DFT results

The (001) surface of Pd$_{2}$Ni (I4/mmm, #139) (film thickness 5.4 Å) was studied in PBEsol, where its mean nearest-neighbour distance equals 2.548 Å, its slab thickness between the outermost nuclei equals 3.365 Å and its min. internuclear distance equals 2.548 Å. Within AM05, Zr3Fe2Cu (P4/mmm) is found to have a density of states within about 0.4 eV of the Fermi energy of 0.855 states/eV per atom. The (100) surface of WRuNi$_{2}$ (I4/mmm, #139) (film thickness 5.4 Å) was studied in PBEsol, where its WF equals 4.7 eV. Within HISS+SOC, the (100) surface of AgBiSF$_{2}$ (Cmcm, #63) (film thickness 3.8 Å) is found to have a calculated band-gap energy of 4.2 eV. Within optPBE-vdW, MgLa$_{2}$SiO$_{6}$ (I4/m, #87) is found to have a hole effective mass (harmonic mean over directions) of 1.510 m₀. The point defect $\mathrm{V_{Nb}}$ (q = 0) in HfNbTe$_{4}$ (P$\bar{3}$m1, #164) (cell size N$_{atoms}$ = 24) was studied in rVV10, where its density of states within about 0.4 eV of the Fermi energy equals 0.506 states/eV per atom. Within r²SCAN+rVV10, the point defect $\mathrm{V_{Te}}$ (q = 0) in palladium monotelluride (R$\bar{3}$m, #166) (cell size N$_{atoms}$ = 28) is found to have a density of states within about 0.4 eV of the Fermi energy of 0.503 states/eV per atom. Within r2SCAN, AgSn4 (P4/nbm) is found to have an E$_{f}$ of 0.1 eV per atom. The (100) surface of Fe$_{4}$Co$_{3}$ (I4/mmm, #139) (film thickness 7.0 Å) was studied in LDA, where its WF equals 3.8 eV. MgYAu$_{4}$Al$_{2}$ (R$\bar{3}$m, #166) was studied in r²SCAN+rVV10, where its density of states within about 0.4 eV of the Fermi energy equals 0.357 states/eV per atom. Within PET-OMat-S (machine-learned potential), the (010) surface of MnFe2Ni3 (Amm2) (3.4 Å film) is found to have an E$_{surf}$ of 2.2 J m-2. The (11$\bar{2}$0) surface of SrLaPd$_{2}$As$_{2}$ (P$\bar{3}$m1, #164) (film thickness 8.6 Å) was studied in SevenNet-0 (machine-learned potential), where its E$_{surf}$ equals 0.8 J m-2. Within PBEsol, AgAuCuSn (P3m1, #156) is found to have a lowest optical phonon frequency at Γ (imaginary shown as negative) of 91.85 1/cm. Within PBEsol, the (010) surface of GaAl$_{4}$P$_{2}$Sb$_{3}$ (Cm, #8) (film thickness 4.2 Å) is found to have a CBM depth below vacuum of 3.8 eV. A sheet of CaMnCl6 (C2) (1 layer) was studied in r2SCAN, where its ionization potential (IP) equals 8.2 eV. The (100) surface of Hf$_{5}$C$_{4}$N (C2/m, #12) (film thickness 9.4 Å) was studied in PBEsol, where its WF equals 4.0 eV. The (110) surface of TiTa$_{2}$NbC$_{4}$ (P4mm, #99) (film thickness 8.8 Å) was studied in HSE06 (remark: doubtful: it includes the strain energy of another functional's geometry), where its E$_{surf}$ equals 1.6 J m-2. Within r²SCAN+SOC, the point defect $\mathrm{Sc_{Hf}}$ (q = 0) in Sc$_{2}$HfRu$_{3}$ (P4/mmm, #123) (24-atom simulation cell, with respect to the elemental phases) is found to have a defect formation enthalpy ΔH$_{f}$ of 0.8 eV. TiCr2 (Fd-3m) was studied in rMS-RPBEl, where its density of states within about 0.4 eV of the Fermi energy equals 0.642 states/eV per atom. Within PET-OMat-S (machine-learned potential), NaCu$_{4}$SeS$_{3}$ (P3m1, #156) is found to have a maximum zone-centre vibrational frequency of the computational cell of 335.1 1/cm. Within r²SCAN-L, a neutral Pd vacancy (site 4 of 5) in ZrTiPd14 (P4/mmm) (32-atom cell) is found to have a density of states within about 0.4 eV of the Fermi energy of 0.908 states/eV per atom. Within HISS, Nb$_{8}$Ni (I4/mmm, #139) is found to have a density of states within about 0.2 eV of the Fermi energy of 0.686 states/eV per atom. Within HSE06, the point defect $\mathrm{Cd_{Si}}$ in Nb$_{3}$Si$_{2}$ (P4/mbm, #127) (1 of 12 replaced) is found to have a density of states within about 0.4 eV of the Fermi energy of 0.412 states/eV per atom. Within optB86b-vdW, a thin (001)-oriented layer of TiNiCu$_{2}$ (~10 Å thick ({001} of the parent tetragonal lattice), outermost Cu replaced by Al) is found to have a density of states within about 0.2 eV of the Fermi energy of 0.451 states/eV per atom. Within r²SCAN+rVV10, the (100) surface of KNa2CrO4 (I-42m) (5.7 Å film) (remark: doubtful: it includes the strain energy of another functional's geometry) is found to have an E$_{surf}$ of 0.6 J m-2. Within HSE06, the point defect $\mathrm{Cd_{Ga}}$ (site 2 of 3) in Zr$_{2}$RuGa$_{8}$ (P4/mmm, #123) (1 of 32 replaced) is found to have a density of states within about 0.4 eV of the Fermi energy of 0.308 states/eV per atom. Within HSE06, the point defect $\mathrm{S_{As}}$ in Ga$_{6}$P$_{4}$AsSb (Pm, #6) (1 of 4 replaced) (remark: doubtful: it includes the strain energy of another functional's geometry) is found to have a substitution energy E$_{sub}$ of 0.6 eV. A 2D sheet of NaTaOCl$_{4}$ (C2/m, #12) (2-layer slab) was studied in r²SCAN+rVV10 (remark: doubtful: the cells may differ in a second way, such as a distortion that only some of them made, so their differences needn't come from the stated change), where its hole effective mass (harmonic mean over directions) equals 2.319 m₀. TiSn$_{4}$Se$_{10}$ (P$\bar{3}$m1, #164) was studied in r²SCAN+D3(BJ), where its cell parameter a equals 3.777 Å and its c lattice constant equals 30.95 Å. The point defect $\mathrm{Cu_{i}}$ (q = 0) in CuGa$_{5}$ (I4/mcm, #140) (cell size N$_{atoms}$ = 24) was studied in PBEsol, where its density of states within about 0.4 eV of the Fermi energy equals 0.342 states/eV per atom. Within r2SCAN, the point defect $\mathrm{Mo_{Ta}}$ in L12 TaRh$_{3}$ (Pm$\bar{3}$m, #221) (1 of 8 replaced) is found to have a cell parameter a of 3.859 Å, an average of the 12 shortest interatomic distances from the doping site of 2.707 Å and an atomic volume change ΔΩ/Ω$_{0}$ of -0.338 %. When CuCNS (P63mc) is measured, the band gap is 3.6 eV. Within DD-RSH-CAM, CuCNS (P6$_{3}$mc, #186) is found to have a calculated largest eigenvalue gap in the neighborhood of the Fermi level of 4.427 eV and a calculated highest occupied to lowest unoccupied eigenvalue gap of 4.427 eV.